Formula, Symmetry, Case, experiment, Functional, Remark, Result
(110) GaSc2N3 surface, "I4/mmm, no. 139", 8.8 Å film, -, PBEsol, -, electron affinity 2.86 eV
(100) LiCsTeO4 surface, "I-4, no. 82", 12.1 Å film, -, HSE06@PBE, -, electron affinity 3.51 eV
BN, "Fmm2, no. 42", "two-dimensional crystal, 3 layers", -, LDA, -, ionization potential 6.01 eV
Na2KBN2, "I4/mmm, no. 139", "Pb at the Na position (PbNa), 1 in 10", -, PBEsol, -, net spin moment of the cell 0.924 μB; largest spin moment on one atom 0.184 μB
ordered PdSi0.5Ge0.5, "Pmc2_1, no. 26", -, -, PBEsol, -, volume 15.2 Å³/atom
(11-20) HgCd2SeTe2 surface, "P3m1, no. 156", 4.5 Å film, -, LDA, -, ionization potential 5.54 eV
ordered Sc0.75Al0.25N, "C2/m, no. 12", "neutral Al-on-Sc antisite (AlSc) (site 2 of 2), 32-atom cell, from the pure elements", -, LDA, doubtful: it includes the strain energy of another functional's geometry, formation energy 2.30 eV
(10-10) MgZn2-type Os2Zr surface, -, 13.4 Å film, -, PBEsol, -, work function 4.01 eV
(110) zincblende Si0.5Ge0.5 surface, "F-43m, no. 216", "9.8 Å film, hydrogen-capped", -, HSE06@PBE, -, ionization potential 4.86 eV
ordered Hf0.75Zr0.25N, "Pm-3m, no. 221", -, -, PBEsol, -, density of states within about 0.4 eV of the Fermi level 0.279 states/eV per atom
rock-salt SrO, Fm-3m, "(110) surface, 3.6 Å film", SrO (Fm-3m): electron affinity = 1 eV, HSE06@PBE, -, electron affinity 1.19 eV
VNbO4, P21/c, "neutral O vacancy (next to 2 Nb and 1 V), 36-atom cell, from the pure elements", -, WC, doubtful: it includes the strain energy of another functional's geometry, formation energy 6.01 eV
AgTi2, "I4/mmm, no. 139", -, -, PBE, -, density of states within about 0.2 eV of the Fermi level 0.725 states/eV per atom; mean Fermi velocity 3.279 10⁵ m/s
ordered Hf0.5Zr0.5S1.5Te0.5, "Cm, no. 8", "two-dimensional crystal, 2 layers", -, PBE+D3(BJ), -, cleavage energy 0.41 J/m2
brucite-type H2CdO2, -, -, -, PBE+D3(BJ), -, hole mass (harmonic mean over directions) 1.178 m_e
alpha-ZrSi, -, -, "a = 6.993, b = 3.784, c = 5.3 Å (powder, Debye-Scherrer XRD, on the paper's own axes)", r2SCAN, -, lattice constant a 7.007 Å; lattice constant b 3.794 Å; lattice constant c 5.314 Å
HfV2TiO8, Pmmm, -, -, PBEsol, -, largest spin moment on one atom 1.016 μB
Au3La2Sb, "Pmm2, no. 25", "neutral vacancy on the Au sublattice (VAu) (next to 1 Au and 2 Sb), under +1% of biaxial strain in the (001) plane (on the ordered crystal's own axes), 24-atom cell", -, PBE, -, mean outward shift of the defect site's first shell of neighbours -0.208 Å; largest shift of a host atom 0.232 Å
Hf2NP, "R-3m, no. 166", "neutral vacancy on the Hf sublattice (VHf), 28-atom cell, from the pure elements", -, PBE, -, formation energy 2.29 eV
Ti3Sr2BaO9, "P3m1, no. 156", -, -, MACE-MPA-0 (machine-learned potential), -, transverse speed of sound in a polycrystal 3.356 km/s; elastic Debye temperature 477.5 K
Pd, -, "thin film exposing the (10-10) face, about 14 Å thick, with Ru for the outermost Pd", -, r2SCAN, -, density of states within about 0.2 eV of the Fermi level 1.118 states/eV per atom; spin polarisation near the Fermi level -55.96 %; largest spin moment on one atom 2.474 μB
SnSi6C7, R3m, "Ga substituting for Si (site 5 of 6), 5.56% Ga", -, PBEsol, -, theoretical widest gap near the Fermi level 1.130 eV; theoretical gap between filled and empty levels 0.000 eV
Sc4AlYN6, "Cm, no. 8", -, -, r2SCAN, -, energy of mixing from YSc2N3 and AlSc2N3 in the C2/m structure 13.37 meV/atom
ZnS, "Cm, no. 8", "Sb at the S position (SbS) (site 1 of 5), 1 in 15", -, PET-OMat-S (machine-learned potential), -, substitution energy 3.05 eV
(100) Al2GaN2As surface, "I-4m2, no. 119", 6.8 Å film, -, r2SCAN, -, theoretical band gap 0.00 eV
MoP, P-6m2, -, -, PBE, -, density of states within about 0.2 eV of the Fermi level 0.406 states/eV per atom; mean Fermi velocity 6.006 10⁵ m/s
(11-20) B3PAsSb surface, "P3m1, no. 156", 3.4 Å film, -, LDA, -, ionization potential 5.58 eV
alpha-Sn, "Fd-3m, no. 227", -, volume = 34.19 Å³/atom (diffraction), CHGNet 0.3.0 (machine-learned potential), -, volume 36.9 Å³/atom
NbTa2N3, "P-6, no. 174", "neutral Ta-on-Nb antisite (TaNb), 36-atom cell, from the pure elements", -, PET-OMAD-S (machine-learned potential), -, formation energy -0.08 eV
B1 LiCl, -, "Ag at the Li position (AgLi), 1 in 27", -, r2SCAN, -, substitution energy 3.11 eV
WNbSe4, "P-6m2, no. 187", "neutral vacancy on the Nb sublattice (VNb), 24-atom cell", -, PBE+D3(BJ), -, mean outward shift of the defect site's first shell of neighbours 0.004 Å; largest shift of a host atom 0.065 Å
(11-20) SnPb4Se4Te surface, "R3m, no. 160", 8.7 Å film, -, PBEsol, -, mean distance to the nearest neighbour 2.848 Å; distance between the film's outermost nuclei 6.850 Å; shortest distance between two atoms 2.755 Å